{"formula": "Cd3Hg2ZnTe6", "sg": "Cm", "xc": "hybrid DFT (HSE06)", "calculated direct band gap [eV]": 0.983}
{"formula": "Rb2SiSb2", "sg": "No. 72", "case": "-0.5% isotropic strain within the (010) plane", "xc": "SOGGA", "calculated direct band gap [eV]": 0.708}
{"formula": "rock-salt ScN", "sg": "No. 225", "case": "-0.75% isotropic strain within the (110) plane", "xc": "HSE12", "calculated direct band gap [eV]": 2.295, "strain energy [meV atom⁻¹]": 2.210, "half-trace of the in-plane stress tensor (compression negative) [GPa]": -3.985, "expt.": "unstrained ScN (rock-salt, Fm-3m): smallest direct gap 2.1 eV"}
{"formula": "BeMg2Se2Te", "sg": "No. 156", "xc": "hybrid DFT (HSE06)", "calculated direct band gap [eV]": 3.157, "reciprocal of the direction-averaged inverse hole effective mass [m_e]": 0.404}
{"formula": "SrRhO6I", "sg": "P312", "xc": "hybrid DFT (HSE06)", "remark": "doubtful: two programs disagree under PBEsol", "calculated direct band gap [eV]": 3.969}
{"formula": "InGaS3", "sg": "No. 36", "case": "-2.4% isotropic strain within the (010) plane", "xc": "r2SCAN+rVV10", "calculated direct band gap [eV]": 2.659, "expt.": "unstrained InGaS3 (P61): band gap 2.73 eV (imaging spectroscopic ellipsometry)"}
{"formula": "SrCdF4", "sg": "No. 63", "case": "lattice fixed to that of SrCaF4", "xc": "hybrid DFT (HSE06)", "calculated direct band gap [eV]": 5.595}
{"formula": "C3F5AuClN", "sg": "No. 11", "xc": "HSE06+D3", "calculated direct band gap [eV]": 4.529}